compound	symmetry	system	method	remark	result	measured
PbSnSe$_3$	-	isolated sheet	r²SCAN+rVV10	doubtful	work function 6.07 eV	-
Fe2PtPd3Ni2	Amm2	-	LAK	-	net magnetic moment 1.22 μB per atom	-
ordered WGe$_{0.2}$Si$_{1.8}$	Fmm2, no. 42	-1% biaxial strain in the (001) plane	MACE-MPA-0 (machine-learned potential)	-	energy relative to the unstrained cell 5.619 meV/atom; mean in-plane stress, positive in tension -6.705 GPa	-
TiNiSi2	P4/mmm	-	MACE-MPA-0 (machine-learned potential)	-	shear modulus (Hill average) 65.40 GPa; Young's modulus (Hill average) 175.7 GPa; elastic constant C11 247.1 GPa; elastic constant C12 164.3 GPa; elastic constant C13 148.4 GPa; elastic constant C33 268.9 GPa	-
MgCaZnO$_3$	P3m1, no. 156	-	DFT (PBEsol)	-	shear modulus (Hill average) 20.46 GPa; Young's modulus (Hill average) 57.66 GPa; elastic constant C11 157.8 GPa; elastic constant C12 80.62 GPa; elastic constant C13 68.78 GPa	-
PbCdTe$_2$	R$\bar{3}$m, no. 166	-1.2% uniaxial strain along [0001]	r2SCAN meta-GGA	-	lattice constant a 4.479 Å; lattice constant c 21.58 Å; density 7.637 g/cm³; mean distance to the nearest neighbour 3.108 Å; shortest distance from Te to its first shell of neighbours 3.064 Å; longest distance from Te to its first shell of neighbours 3.241 Å	-
elpasolite (dipotassium sodium hexafluoroaluminate)	-	-2.25% biaxial strain in the (111) plane, other dimensions held	PET-MAD-S 1.6 (machine-learned potential)	-	energy relative to the unstrained cell 5.767 meV/atom; mean in-plane stress, positive in tension -3.283 GPa	-
ordered In$_{0.75}$Ga$_{0.25}$N	P3m1, no. 156	-2% biaxial strain in the (0001) plane	DFT (PBE)	-	volume 14.6 Å³ per atom	-
Ga$_2$NP	Cm, no. 8	-	PBE+D3(BJ)	-	volume 15.7 Å³ per atom	-
CaFe$_2$HfO$_6$	R32, no. 155	at 6 GPa	DFT (PBEsol)	-	lattice constant a 5.253 Å; lattice constant c 11.85 Å; density 7.501 g/cm³; mean distance to the nearest neighbour 1.923 Å; shortest distance from O to its first shell of neighbours 1.860 Å; longest distance from O to its first shell of neighbours 2.024 Å	-
MnP-type platinum silicide	-	-0.8% uniaxial strain along [001]	DFT (PBE)	-	volume 15.3 Å³ per atom	unstrained PtSi (Pnma): volume 14.95 Å³/atom (diffraction)
PdNiGe$_2$	Pmc2$_1$, no. 26	-2.25% uniaxial strain along [010]	SevenNet-l3i5 (machine-learned potential)	-	energy relative to the unstrained cell 1.409 meV/atom; uniaxial stress, positive in tension -1.292 GPa	-
CaHg$_5$	F$\bar{4}$3m, no. 216	on the lattice of CaGa5	PBE+D4	doubtful	density of states at the Fermi level 0.348 states/eV per atom	-
RuCo$_5$	P$\bar{3}$m1, no. 164	-3.6% biaxial strain in the (0001) plane, other dimensions held	DFT (PBE)	-	net magnetic moment 1.24 μB per atom	-
B2 CoGa	-	-4.5% biaxial strain in the (001) plane	r2SCAN meta-GGA	-	density 9.460 g/cm³; mean distance to the nearest neighbour 2.456 Å; shortest distance from Co to its first shell of neighbours 2.456 Å; longest distance from Co to its first shell of neighbours 2.456 Å; strain normal to the (001) plane 7.657 %	-
C1b MnPtSb	-	-	WC	doubtful	density of states within about 0.4 eV of the Fermi level 0.273 states/eV per atom	-
NiO (nickel oxide)	R$\bar{3}$m, no. 166	+3% biaxial strain in the (0001) plane	rigid-ion Morse (force field)	-	energy relative to the unstrained cell 18.54 meV/atom; mean in-plane stress, positive in tension 10.26 GPa	-
MnFe3Pd2Co2	P4mm	-	PET-OMat-S (machine-learned potential)	-	formation energy -0.05 eV per atom	-
CeRu2Si2	I4/mmm	uniaxial strain ε = -1% along [100]	DFT (PBEsol)	doubtful	density of states within about 0.2 eV of the Fermi level 1.129 states/eV per atom; spin polarisation near the Fermi level 19.01 %	-
fluorite-type cobalt disilicide	Fm$\bar{3}$m, no. 225	+1.6% biaxial strain in the (110) plane	DFT (PBEsol)	-	computed band gap 0.00 eV	-
ZrSi3C4	P3m1	-	revPBE	-	mean electron effective mass 1.30 electron masses	-
LiC	Immm, no. 71	+4.5% biaxial strain in the (001) plane	PBE+D3(BJ)	-	lowest optical phonon at the zone centre (negative if imaginary) 290.7 cm⁻¹	-
Zn$_6$Te$_5$S	P31m, no. 157	-	DFT (PBEsol)	-	volume 26.3 Å³ per atom	-
MnZnS$_2$	P$\bar{3}$m1, no. 164	-	DFT (PBE)	not the ground state	net magnetic moment 1.25 μB per atom	-
GdYN$_2$	P$\bar{6}$m2, no. 187	at 15 GPa	AM05+U	-	volume 15.7 Å³ per atom	-
YScInN$_3$	P$\bar{3}$m1, no. 164	P-3m1 order with 0% unlike pairs	PET-OMat-S (machine-learned potential)	-	energy relative to the P3m1 order 1.229 meV/atom	-
Sb2SeTe2	-	sheet, +1.5% biaxial strain in its plane	r2SCAN meta-GGA	doubtful	ionization potential 5.71 eV	-
CrWVO6	P-421m	+1.2% biaxial strain in the (001) plane	MACE-MPA-0 (machine-learned potential)	-	energy relative to the unstrained cell 2.913 meV/atom; mean in-plane stress, positive in tension 3.437 GPa	-
Pb$_4$Nb$_2$O$_9$	P$\bar{3}$m1, no. 164	-	PBE0@PBE	-	computed band gap 4.27 eV	-
Mg$_2$Co$_3$Ni$_3$C$_2$	P$\bar{4}$m2, no. 115	-	SCAN	doubtful: a missing or small moment may come from starting with too little spin, or none	density of states within about 0.2 eV of the Fermi level 0.601 states/eV per atom	-
Pb$_2$In$_2$Se$_5$	P$\bar{3}$m1, no. 164	-	r²SCAN+rVV10	-	lowest optical phonon at the zone centre (negative if imaginary) 26.91 cm⁻¹	-
novgorodovaite (CaCH$_2$O$_3$Cl)	-	-	DFT (PBE)	-	computed smallest direct gap 3.656 eV	-